First-principles data

crystal & symmetry & system & experiment & functional & remark & calculated band gap [eV] \\
\hline
Ru2Ge3 & P-4c2 & - & band gap = 0.34 eV (tetragonal high-temperature phase, high-temperature phase, gap derived from resistivity, resistivity vs temperature) & r2SCAN0 & - & 1.49 \\
Ag2MoI4O14 & C2/c & - & - & PBE0 & - & 4.34 \\
calomel (dimercury dichloride) & - & geometry from r2SCAN plus rVV10 nonlocal correlation & band gap = 3.5 eV & QSGW & - & 4.55 \\
malayaite (CaSnSiO$_5$) & - & - & - & vdW-DF-cx & - & 3.50 \\
NaB$_{15}$ & Imma & geometry: r2SCAN & - & GLLB-SC & - & 0.12 \\
Sr$_2$Bi$_2$O$_5$ & Pnma & - & - & DFT-PBEsol & - & 2.23 \\
inyoite (CaB$_3$O$_3$(OH)$_5$·4H$_2$O) & - & - & - & RPBE & it relaxed far from the starting structure & 5.00 \\
Rb$_4$Ge(P$_2$S$_6$)$_2$ & C2/c & geometry from r2SCAN plus rVV10 nonlocal correlation & Rb4Ge(P2S6)2 (monoclinic): band gap = 3.0 eV & mTASK & - & 3.21 \\
Cs$_2$AgF$_4$ & Cmce & - & Cs2AgF4 (phase not stated): optical gap = 2.2 eV (optical absorption) & PBE0 & - & 3.45 \\
Fe$_4$O$_5$ & Cmcm & - & - & DFT-PBE & - & 0.00 \\
mercuric sulfate & Pmn2$_1$ & - & band gap = 4.13 eV (298 K, UV-Vis-NIR transmittance) & DFT-HSE06 & - & 3.22 \\
Na2SiO3 & Cmc21 & - & - & LAK & - & 4.63 \\
Ba2ZnWO6 & Fm-3m & on the r2SCAN structure & - & G0W0@r2SCAN, plus r2SCAN's shift by spin-orbit coupling & - & 4.77 \\
B1 silver(I) bromide & - & geometry: r2SCAN & band gap = 2.7 eV (rock-salt) & DFT-HSE06 & - & 2.03 \\
Ba$_2$BiInS$_5$ & Cmc2$_1$ & - & band gap = 1.55 eV & HSEsol & - & 2.23 \\
melilite-type strontium magnesium disilicate & - & geometry: r2SCAN & optical gap = 7.0 eV (roughly, between 10 K and room temperature, from the excitation spectra of Eu²⁺) & G0W0@r2SCAN, plus r2SCAN's shift by spin-orbit coupling & - & 7.73 \\
Ba3Ho2P4S16 & Pbcn & - & - & DFT-PBEsol & 4f levels left out & 2.26 \\
cubic zirconium(IV) nitride & - & geometry: r2SCAN & band gap = 1.6 eV (cubic (c-Zr3N4)) & r2SCANh & - & 1.59 \\
chalcostibite copper antimony disulfide & - & - & band gap = 1.5 eV (approximate) & HSE06, corrected for spin-orbit coupling & - & 1.63 \\
ZrS3 & P21/m & - & optical gap = 2.2 eV (ZrSe3 type, optical absorption) & RPBE & - & 1.21 \\
wüstite (ferrous oxide) & - & r2SCAN+U relaxed structure & - & r2SCANh & - & 1.66 \\
RuIn$_3$ & P4$_2$/mnm & - & - & r2SCANh & - & 0.74 \\
Ba$_4$Ga$_4$SnSe$_{12}$ & P-42$_1$c & geometry from r2SCAN plus rVV10 nonlocal correlation & band gap = 2.16 eV (tetragonal) & HISS & - & 2.82 \\
C12A7 & I-4 & geometry: r2SCAN & Ca12Al14O33 (I-43d): band gap = 7.0 eV (stoichiometric insulating C12A7, approximate) & DD-RSH-CAM & - & 5.17 \\